Calculated properties

Mn2Fe3Si3 in Cmcm | r²SCAN | bulk modulus 164 GPa
LaV$_3$O$_9$ in P6$_3$/m | r²SCAN | shear modulus 13 GPa | Young's modulus 33 GPa
LuScAl2O6 in P21/m, (121) surface, against: InP | HSE06, as a correction to r2SCAN | ionisation energy by HSE06 8.13 eV | electron affinity by HSE06 1.33 eV
Rb$_4$Ta$_5$W$_{10}$N$_{20}$ in Amm2 | r²SCAN | density 11.93 g/cm³ | energy above competing phases 63 meV/atom | cohesive energy 6.33 eV/atom | states at Fermi level 0.09 per eV per atom
Ni2GaSi3 in Pn-3m, interstitial H | revTPSS (remark: in a cell of 12 atoms) | binding energy of one added H atom -1.42 eV | volume that one added H atom takes up 3.6 Å³
IrAsTe in P213 | G0W0@r2SCAN (with r2SCAN's spin-orbit coupling added) | computed least direct gap by G0W0 with spin-orbit coupling 1.85 eV | computed excess of the least direct gap over the band gap by G0W0 with spin-orbit coupling 0.62 eV
Ba2YNbO6 in Fm-3m | HSE | computed least direct gap 4.50 eV [experiment: band gap 3.8 eV (powder, diffuse reflectance)]
CoTcSi$_{14}$N$_{32}$ in P$\bar{1}$ | r²SCAN (remark: the magnetic order is undecided) | largest atomic moment 1.64 μB | magnetisation 0.06 T
Zr$_3$Sn in Cmcm, spin polarization neglected | r²SCAN | volume 22.8 Å³ per atom [experiment: Zr3Sn (Pm-3n): volume 22.31 Å³/atom (diffraction)]
RaTiN2 in Cmce | r2SCAN+rVV10 | density 6.78 g/cm³ | energy above competing phases -114 meV/atom | cohesive energy 5.51 eV/atom
Mg$_5$Co$_2$O$_8$ in Immm | r2SCAN+U (remark: the magnetic order is undecided) | net magnetic moment 0.00 μB per atom
β-TeO$_2$ in Pbca, carriers: electrons | HSE | electron mass in HSE06, in the lightest direction 0.31 mₑ | electron mass in HSE06, in the heaviest direction 1.00 mₑ | assured density-of-states mass of the electrons in HSE06 0.57 mₑ | complexity factor of the electrons in HSE06 1.2 | assured complexity factor of the electrons in HSE06 1.2 | least vertical distance from the electrons' band to the next, near its edge, in HSE06 0.48 eV
CuGa$_3$O$_5$ in C2/m | r2SCAN+U+rVV10 | shear modulus 66 GPa | Young's modulus 176 GPa
BaTeO2F4 in P1 | r²SCAN | hole self-trapping energy 1.23 eV | depth of the self-trapped hole's level 2.70 eV
Fe$_4$C$_{13}$O$_{12}$S$_4$ in P$\bar{1}$ | G0W0@r2SCAN | computed excess of the least direct gap over the band gap by G0W0, before the exciton 0.00 eV
PtCu in P6$_3$/mmc | revTPSS | formation energy -0.13 eV per atom